Calculated properties

Task: estimate the DFT-HSE06 result for Cd₃ZnSe₄ (space group P3m1, trigonal) (+4.5% strain applied along the [112̄0] axis).
Answer: computed smallest direct gap 1.615 eV

Q: What does DFT-HSE06 give for ScNbO4 (space group Cmmm) (+2.25% shear strain between [001] and [100])?
A: The computed smallest direct gap is 3.570 eV.
In experiments on unstrained ScNbO4 (monoclinic wolframite-type, P2/c), the band gap is 4.8 eV (powder, UV-vis diffuse reflectance).

Q: What does DFT-r2SCAN give for GeSi₃ (space group P3m1, trigonal) (+2% biaxial (101̄0) strain at constant perpendicular cell length)?
A: The computed smallest direct gap is 0.937 eV.

Q: What does DFT-HSE06 give for cubic perovskite YAlO₃ (at 2.5 GPa)?
A: The computed smallest direct gap is 5.106 eV.